Calculated properties

Within DFT-r2SCAN, antifluorite dilithium sulfide(1 1 0) surface in Fm-3m, No. 225 (4.0 Å film) is found to have an E_vac − E_VBM of 5.5 eV.

Within DFT (LDA), ordered AlP0.5As0.5(11-20) surface in R3m, No. 160 (9.9 Å film) is found to have an E_vac − E_VBM of 5.7 eV.

Within r2SCAN+D4, a sheet of In4TeSeS2 in Cm (2 layers) (remark: doubtful) is found to have an E_vac − E_VBM of 5.7 eV.

Within rev-vdW-DF2, an ultrathin sheet of ordered W0.5Mo0.5Te2 in Pmmn, No. 59 (2 layers) is found to have an E_vac − E_VBM of 5.0 eV.

alpha-quartz silicon(IV) oxide(0001) surface in P3121, No. 152 (5.5 Å film) was studied in DFT-PBEsol, where its E_vac − E_VBM equals 8.3 eV. When SiO2 (amorphous) is measured, the ionisation energy is 9.4 eV.

lanthanum lutetium oxide(0 1 0) surface in P21/m, No. 11 (5.6 Å film) was studied in DFT-PBE, where its E_vac − E_VBM equals 3.9 eV.

An ultrathin sheet of alpha-stannous selenide in Pnma, No. 62 (1 layer) was studied in optB88-vdW, where its E_vac − E_VBM equals 4.8 eV. In experiments on SnSe (orthorhombic (GeS-type, Pnma)), the ionisation energy is 4.92 eV ((100) face, XPS secondary cut-off).

hexagonal-diamond germanium(11-20) surface in P63/mmc, No. 194 (8.0 Å film, hydrogen-capped) was studied in DFT-PBEsol, where its E_vac − E_VBM equals 4.6 eV.